compound  symmetry  case  lab value  functional  calculated energy band gap [eV]
Ba2Rh2Zn  R-3m  -2.4% biaxial strain in the (0001) plane, other dimensions held  -  HSE06  0.00
AlScN2  Pmmn  -  -  HSE06  1.97
Rb2H2Te  C2/c  +1.6% biaxial strain in the (100) plane  -  DD-RSH-CAM  4.97
KLuO2  P63/mmc  -  -  PBE0  6.07
Ga3AgAs2Se2  P-4m2  +1.2% biaxial strain parallel to (110)  -  r2SCAN  0.37
CaRh3GaGe  P-6m2  -  -  HISS+SOC  0.00
Sr4ZnCdBi4  Cm  -  -  evGW0@r²SCAN  0.37
TiKO3  C2/m  -  -  HSEsol+SOC  3.40
CsAsN2  Fd-3m  -  -  HSE06  1.51
Al3P2As  Imm2  at 3 GPa  -  DD-r²SCANH  2.30
CdHgZn4S4Se2  Cm  -  -  PBEsol  0.81
rock-salt CdS  Fm-3m  -  CdS (P63mc): band gap 2.58 eV (at 1.3 K)  HSE06  1.22
Pd2YLa  Amm2  -  -  HSE06  0.00
Cu2CaSi2N  Fmmm  -  -  r2SCAN  0.00
B1 aluminum nitride  -  uniaxial strain ε = +1.6% along [111]  unstrained AlN (adamantine, P63mc): band gap 6.2 eV (300 K)  PBE0  6.47
GaAlLaCaSi2  C2/m  -  -  r2SCAN  0.00
AsTe2  C2/m  -  -  HSE12s  0.00
BiSbSe2Te  P21/m  -  BiSbSe2Te (alloy, R-3m): band gap 0.16 eV (300 K, onset of infrared transmittance)  BEEF-vdW  0.78
CdI2-type vanadium diiodide  P-3m1  -  -  rVV10  1.06
Pt2TiZrSi2  P-4m2  -3% biaxial strain parallel to (001)  -  sX-LDA  1.09
La4O4TeS  Cmmm  -  -  DD-r²SCANH  3.87
AgCdYCa  F-43m  -  -  HSE06  0.00
YCsTeSe  R3m  cell parameters taken from CsAcTeSe  -  LDA  1.73
MoPt2Au2  P-3m1  -  -  LAK  0.00
Ca3In2Al  Cmmm  -  -  BEEF-vdW  0.00
Cs2Na2HgP2  R-3m  -  -  HSE06  1.50
AlCu2Ta  Cmmm  -  -  r2SCAN  0.00
ZrAg3NaSe4  P-43m  -  -  HSE06  2.10
CdI2-type hafnium disulfide  -  -  band gap 1.96 eV (n-type)  evGW0@PBEsol  2.29
VZnAgS4  I-4  -  -  BLYP  0.28
Lu6N3S2O  C2/m  -  -  r²SCAN+rVV10  0.00
cubic zinc telluride  -  -  band gap 2.26 eV (bulk)  mTASK  2.67